Zn3Al2Te6 in P1 by HSE → calculated band gap 2.26 eV
Cu2InSe2S in Cc, No. 9 by HSE → calculated band gap 0.00 eV
Y2GaS in Cmcm, No. 63 by HSE → calculated band gap 0.00 eV
RbCuZrTe3 in Cmcm by r²SCANh → calculated band gap 0.36 eV
Sr2OCl2 in Ibam by DD-r²SCANH with spin-orbit coupling → calculated band gap 6.67 eV
ordered AgIn0.5Ga0.5Te2 in I-4, No. 82 by G0W0 with spin-orbit coupling → calculated band gap 0.99 eV; vs experiment: AgIn0.5Ga0.5Te2 (alloy, I-42d): band gap = 1.12 eV (film, 295 K, optical absorption edge)
ReNi in Pm-3m, No. 221 by r²SCAN → calculated band gap 0.00 eV
NiPdGa in C2/m, No. 12 by r²SCAN → calculated band gap 0.00 eV
CaLa2Te4 in I-42d, No. 122 by HSE → calculated band gap 1.83 eV
Bi2Mg4O9 in P3c1, No. 158 by HSE → calculated band gap 2.46 eV
pyrite PtN2 by HSE → calculated band gap 2.46 eV
KV3O8 in P21/m by HSE → calculated band gap 3.46 eV; vs experiment: band gap = 1.91 eV (powder, diffuse reflectance)